Computed values

1. BaAu2GaSi (P4/nmm), (100)-oriented surface, 6.8 Å thin film: r²SCAN+SOC electronic DOS in a window of about ±0.2 eV centered on the Fermi energy 0.573 states/eV per atom
2. CoPdNi4 (P3m1): SevenNet-0 (machine-learned potential) (remark: without LO-TO splitting) maximum zone-center phonon frequency (no LO-TO splitting) 306 1/cm
3. MgIn2P2 (P6_3/mmc), point defect Sn_P, 1/16 substitution: r²SCAN+SOC electronic DOS in a window of about ±0.4 eV centered on the Fermi energy 0.116 states/eV per atom
4. C14 HfMn2, point defect Zr_Hf, 1/12 substitution: MS1 (remark: doubtful: it includes the strain energy of another functional's geometry) substitutional energy 5.61 eV
5. alpha-V2O5 (Pmmn): r²SCAN+D3(BJ)-ATM volume per atom 12.5 Å^3/atom; vs measured: volume = 12.80 Å³/atom (292 K, diffraction)
6. Ba2AuO2I (R-3m): PBEsol elastic modulus C33 64.90 GPa, elastic modulus C44 12.12 GPa, isotropic Poisson ratio (VRH) 0.355, longitudinal acoustic velocity (polycrystalline average) 3.122 km/s, isotropic aggregate V_S 1.480 km/s, Debye temperature derived from elastic moduli 163.7 K
7. Sc2GeO2 (I4/mmm): r²SCAN lattice parameter a 3.538 angstrom, unit-cell edge length c 12.74 angstrom, D_calc 4.051 g/cm³, mean distance to the closest neighbouring atom 2.302 angstrom, average bond length from Ge to its 20 closest atoms 3.482 angstrom
8. D022 vanadium trialuminide, point defect Ca_V, 1/9 substitution: r²SCAN lattice parameter a 3.783 angstrom, unit-cell edge length c 8.358 angstrom, avg. dopant–NN distance (12 neighbors) 2.858 angstrom, relative variation of the volume per atom 3.510 %
9. Sc2PdAg (Fm-3m), neutral Ag vacancy, 32-atom cell: optB88-vdW electronic DOS in a window of about ±0.4 eV centered on the Fermi energy 0.914 states/eV per atom
10. ScSH (P-6m2), (11-20) surface, 5.2 Å film: HSE03 (remark: doubtful: it includes the strain energy of another functional's geometry) γ_surf 1.31 J/m2
11. Ga2Te5 (digallium pentatelluride) (I4/m): HSE06 lattice parameter a 8.123 angstrom, unit-cell edge length c 6.920 angstrom; vs measured: a = 7.913, c = 6.848 Å (X-ray diffraction)
12. Cs2SnZn2Te4 (C2/m), (010)-oriented surface, 9.0 Å thin film: PBEsol E_vac − E_CBM 2.89 eV
13. V6GeSb (Pm-3): PBEsol+DMFT max. long-lived d moment (PM state) 0.249 Bohr magnetons, largest unscreened (instantaneous) d-shell local moment 1.896 Bohr magnetons
14. VCuGa2 (P4/mmm), neutral Ga vacancy, 32-atom cell: LDA electronic DOS in a window of about ±0.4 eV centered on the Fermi energy 0.484 states/eV per atom
15. FrRhF6 (R-3), point defect S_F, 1/18 substitution: PBEsol (remark: doubtful: the cell isn't fully relaxed) electronic DOS in a window of about ±0.4 eV centered on the Fermi energy 0.482 states/eV per atom, near-E_F spin polarization -67.19 %, net spin magnetization integrated over the cell 1.28 Bohr magnetons, largest local magnetic moment (spin contribution) 1.011 Bohr magnetons
16. TiNbV (P4/nmm), (110)-oriented surface, 6.7 Å thin film: PBEsol electronic DOS in a window of about ±0.2 eV centered on the Fermi energy 1.660 states/eV per atom
17. Ni4Au2Cu2Ag (Cm): PBEsol+DMFT max. long-lived d moment (PM state) 0.395 Bohr magnetons, largest unscreened (instantaneous) d-shell local moment 1.009 Bohr magnetons, quasiparticle mass enhancement 1/Z 2.458
18. TiPd3 (I4/mmm), neutral Ti vacancy, 32-atom cell: HSEsol electronic DOS in a window of about ±0.4 eV centered on the Fermi energy 0.468 states/eV per atom
19. CaSeO3 (calcium selenite) (P2_1/c), point defect Sb_Se, 1/8 substitution: PBEsol net spin magnetization integrated over the cell 1 Bohr magnetons, largest local magnetic moment (spin contribution) 0.151 Bohr magnetons
20. BeCu2I4 (I-42m): WC (remark: doubtful: it includes the strain energy of another functional's geometry) enthalpy of formation -0.47 eV per atom
21. Pd2AuBi (Fm-3m), Pb substituting for Bi, 1 in 8: r²SCAN+SOC electronic DOS in a window of about ±0.4 eV centered on the Fermi energy 0.348 states/eV per atom
22. Cd4Zn2S3Te3 (P3m1), neutral point defect O_i, 36-atom simulation cell: SCAN calculated largest eigenvalue gap in the neighborhood of the Fermi level 0.766 eV, calculated gap between the highest occupied and lowest unoccupied levels 0.766 eV
23. Pd3S2 (R32), (10-11)-oriented surface, 13.1 Å thin film: HSE06 calculated band gap E_g 0.00 eV
24. Pt5Zn4Ga (P4/mmm), (101)-oriented surface, 5.6 Å thin film: r²SCAN WF 4.52 eV